Simulation summary

* InCuSc<sub>2</sub>O<sub>5</sub> in #156, at a pressure of 9 GPa: DFT (PBEsol) average volume per atom 11.0 Å^3/atom
* Fe<sub>4</sub>O<sub>5</sub> in #87: DFT (r2SCAN) average volume per atom 11.4 Å^3/atom; vs measured: Fe4O5 (Cmcm): volume = 9.94 Å³/atom (diffraction)